First-principles data

| crystal | symmetry | case | method | remark | calculated band gap [eV] | observed |
|---|---|---|---|---|---|---|
| MgGeP2 | I-42d | - | DFT-PBEsol | - | 1.30 | MgGeP2 (sphalerite, F-43m): band gap = 2.0 eV |
| cubic SnSrO3 | Pm-3m, #221 | - | HSE06@PBE | - | 2.77 | SnSrO3 (Pnma): optical gap = 4.1 eV (roughly, an indirect gap, at an unstated temperature) |
| baddeleyite (ZrO2) | - | (010) face, 5.2 Å film | HSE06@PBE | - | 3.65 | bulk ZrO2 (P21/c): band gap = 5.5 eV |
| Cs2SiF6 | Fm-3m | (110) surface, 9.4 Å film | HSE06@PBE | - | 8.54 | - |
| tetragonal ordered Zn0.5Cd0.5O | P4/mmm, #123 | - | PBEsol+D4 | - | 0.00 | - |
| InAlAsP | P3m1 | - | DFT-PBE | - | 1.04 | - |
| rhombohedral ordered Sn0.25Ge0.75 (11-20) | R3m, #160 | 6.3 Å film, hydrogen-capped | DFT (LDA) | - | 1.18 | - |
| TiO2-B (001) | - | 6.3 Å film | DFT-PBE | - | 2.51 | TiO2 (TiO2 (B), C2/m): band gap = 3.0 eV (n-type) |
| trigonal MoSSe | P-3m1, #164 | freestanding sheet, 3 layers | PBE0@PBE | - | 1.57 | MoSSe (P3m1): optical gap = 1.68 eV (film, 1 layer, photoluminescence) |
| Fe | - | (0001)-oriented film, about 10 Å thick, with Ni for the outermost Fe | DFT-PBEsol | doubtful | 0.00 | - |
| monoclinic ordered Ge0.5Si0.5O2 | P21/c, #14 | - | HSE06@PBE | - | 4.57 | - |
| anatase-type IrO2 (110) | - | 6.8 Å film | DFT (r2SCAN) | - | 0.00 | bulk IrO2 (rutile, P42/mnm): band gap = 0 eV (metallic, no gap) |
| tetragonal ZnCd2S2Se | I-4m2, #119 | - | r2SCAN+D4 | - | 1.49 | - |
| tetragonal ordered TlIn0.25Ga0.75Se2 | P-42m, #111 | - | HSE06@PBE | - | 1.02 | - |
| B11 CuTi (110) | - | 8.8 Å film | DFT (LDA) | - | 0.00 | - |
| monoclinic SnGe2Se3 | Cm, #8 | - | HSE03 | doubtful: the gap is so narrow that the bands may be crossed or inverted | 0.13 | - |
| tetragonal In4Ba (100) | I4/mmm, #139 | 9.9 Å film | DFT-PBE | - | 0.00 | - |
| 2H-WSSe | P63mc | sheet, 1 layer | rev-vdW-DF2 | - | 1.79 | WSSe (P3m1): optical gap = 1.89 eV (film, 1 layer, 4 K, reflectance contrast and photoluminescence) |
| orthorhombic ordered Sc0.5Al0.5N | Pmmn, #59 | - | hybrid DFT (HSE06) | - | 1.96 | - |
| pyrite-type SnO2 | Pa-3, #205 | - | HSE03 | - | 2.27 | SnO2 (phase not stated): band gap = 3.5 eV (before swift heavy ion irradiation) |
| monoclinic MoW2S6 | Cm, #8 | freestanding sheet, 2 layers | rVV10 | - | 1.27 | - |
| trigonal ordered In0.5Ga0.5Sb (11-20) | P3m1, #156 | 9.1 Å film | DFT-PBE | - | 0.94 | bulk In0.5Ga0.5Sb (alloy, F-43m): band gap = 0.43 eV |
| Si | - | - | DFT-PBEsol | - | 0.46 | band gap = 1.14 eV (diamond, 298 K) |
| orthorhombic MgCaF4 | Cmmm, #65 | - | PBE+D3 | - | 6.56 | - |